Calculated properties

formula & symmetry & functional & bulk modulus [GPa] & measured \\
\hline
lanthanum oxide (La$_2$O$_3$) & P$\bar{4}$m2, #115 & r2SCAN & 95 & La2O3 (P-3m1): bulk modulus = 113 GPa (powder, high-pressure equation of state) \\
Ti$_{19}$Ge$_4$N$_{16}$ & R$\bar{3}$m, #166 & PBEsol & 239 & - \\
Ti$_3$TaN$_4$ & Pm$\bar{3}$m, #221 & r2SCAN & 313 & - \\
La$_6$AsS$_5$ & C2/m, #12 & PBEsol & 86 & - \\
Ti$_3$Pt$_7$Cu$_4$ & Cmmm, #65 & r2SCAN & 218 & - \\
HfNb3N6 & P21/m & r2SCAN & 308 & - \\
Rh$_4$Pd$_2$Pt & R$\bar{3}$m, #166 & r2SCAN & 247 & - \\
Cs$_2$Ba$_4$CuZn$_4$Si$_{29}$ & I$\bar{4}$, #82 & r2SCAN & 73 & - \\
Zr$_{10}$NiSnSb$_4$ & I422, #97 & r2SCAN & 119 & - \\
Mg$_2$WMoN$_4$ & Pmmn, #59 & r2SCAN & 271 & - \\
KSrCaNF$_2$ & R3m, #160 & r2SCAN & 51 & - \\
Mg2As2O7 & P21/c & r2SCAN & 102 & - \\
CdIn$_3$GeN$_5$ & P222$_1$, #17 & r2SCAN & 148 & - \\
calcium silicon nitride (CaSiN$_2$) & I$\bar{4}$2d, #122 & r2SCAN & 150 & - \\
CrMn$_4$Si$_2$ & P4/nmm, #129 & r2SCAN & 118 & - \\
TlHf$_2$S$_4$ & P2$_1$/m, #11 & r2SCAN & 41 & - \\
Rh$_3$Pb$_3$Bi$_4$ & I4/mcm, #140 & r2SCAN+rVV10 & 85 & - \\
Gd3AlO6 & Cmc21 & r2SCAN & 147 & - \\
K$_2$Sn$_2$S$_5$ & C2/c, #15 & r2SCAN & 28 & - \\
Y2O2(CO3) & Cmcm & r2SCAN & 139 & - \\
Cd$_2$CoTeO$_6$ & P2$_1$/c, #14 & r2SCAN & 163 & - \\
Ta$_2$IrAl$_3$ & R$\bar{3}$m, #166 & r2SCAN & 204 & - \\
Zr2Si3Se & Cmcm & r2SCAN & 115 & - \\
Mg$_4$PoSe$_3$ & P$\bar{3}$m1, #164 & r2SCAN & 58 & - \\